crystal & symmetry & system & method & remark & result & lab value \\
\hline
cubic TiSrO3 & - & +2.4% [110] uniaxial strain & GW (G0W0 from LDA) & - & calculated direct band gap 3.598 eV & unstrained TiSrO3 (cubic perovskite, Pm-3m): smallest direct gap 3.77 eV (single crystal, 300 K, spectroscopic ellipsometry) \\
NiCoWMn & Fmmm, No. 69 & +0.75% (001) biaxial strain & LDA & - & average volume per atom 11.3 Å³ per atom & - \\
Tl3AsSe2S & Cm, No. 8 & +1.5% (001) biaxial strain & PET-OMat-S (machine-learned potential) & - & average volume per atom 31.3 Å³ per atom & - \\
KCsGe2Br6 & Pm, No. 6 & - & r²SCAN+D3(BJ) & - & me* 0.59 m_e & - \\
rock-salt ZrN & Fm-3m & - & PBEsol & - & average volume per atom 11.8 Å³ per atom & volume 11.99 Å³/atom (diffraction) \\
GeSi2N4 & Pm, No. 6 & at 4.5 gigapascals & LDA & - & calculated band gap Eg 3.95 eV & - \\
Ti2ZrHfO8 & Pm, No. 6 & - & HSE06+D3(BJ) & - & calculated direct band gap 4.739 eV & - \\
CuAu-ordered InGaP2 & P-4m2 & - & PBE & without LO-TO splitting & highest-frequency Γ mode without LO–TO splitting 326 cm-1 & InGaP2 (alloy, F-43m): highest zone-centre phonon 372 cm⁻¹ (infrared transmission) \\
Al3Ga2NAs4 & I-4m2, No. 119 & - & GFN1-xTB (tight binding) & - & stiffness matrix element C44 32.10 GPa & - \\
NbZrN2 & P4/mmm, No. 123 & +1% (001) biaxial strain & MACE-MPA-0 (machine-learned potential) & - & strain energy 4.035 meV/atom; mean in-plane normal stress in the tension-positive convention 5.396 GPa & - \\
GaInSbAs & R3m, No. 160 & - & PBE+D3(BJ) & - & DOS near EF (about ±0.2 eV) 0.111 states/eV per atom & - \\
HfZrSnSe6 & P3m1 & - & SevenNet-0 (machine-learned potential) & - & bulk modulus B0 61 GPa & - \\
InKF4 & I4/mcm, No. 140 & - & PBEsol+D3(BJ) & - & me* 0.56 m_e & - \\
As4S3Se3 & - & ultrathin sheet & PBE & - & lattice parameter a 3.685 Å; lattice parameter b 9.502 Å; average nearest-neighbor distance 2.423 Å; thickness between the outermost atoms 5.752 Å; shortest S–neighbor distance in the first coordination shell 2.266 Å; longest S bond length in the first coordination shell 2.547 Å & - \\
Zn4MnS5 & P3m1, No. 156 & P3m1 chemical order, 20% hetero-pairs & PBE+U & - & calculated band gap Eg 1.50 eV & - \\
zinc-blende CdTe & F-43m & - & PBEsol & doubtful & direction-averaged optical dielectric constant 9.526; long-wavelength index of refraction (isotropic average) 3.087 & electronic permittivity 7.13, refractive index 2.6 (approximate) \\
Y3LaO6 & R3, No. 146 & +2.4% (0001) biaxial strain & PBE & - & me* 0.56 m_e & - \\
Cd7SSe3Te3 & Cm, No. 8 & - & PBEsol & - & average volume per atom 24.2 Å³ per atom & - \\
AlTa2IrCo8 & Cm & - & PBE & - & theoretical density 11.82 g/cm^3; average nearest-neighbor distance 2.532 Å; lattice parameter a 8.964 Å; lattice parameter b 5.222 Å; c-axis lattice parameter 6.317 Å; cell angle beta (conventional cell) 90.43 deg & - \\
CaSb2TiS6 & R3, No. 146 & - & SevenNet-l3i5 (machine-learned potential) & - & E_form -0.89 eV/atom & - \\
SnAl2 & I4/mmm, No. 139 & constrained to the Al2Pb lattice & PBE+D3(BJ) & doubtful & DOS near EF (about ±0.2 eV) 0.474 states/eV per atom & - \\
SnSiO4 & F-43m, No. 216 & constrained to the TiSiO4 lattice & MS2 & - & calculated band gap Eg 4.17 eV & - \\
HgCdC2O6 & R-3 & - & revPBE & doubtful: it includes the strain energy of another functional's geometry & E_form -1.10 eV/atom & - \\
HfZrO4 & C2 & - & SevenNet-l3i5 (machine-learned potential) & - & average volume per atom 11.5 Å³ per atom & - \\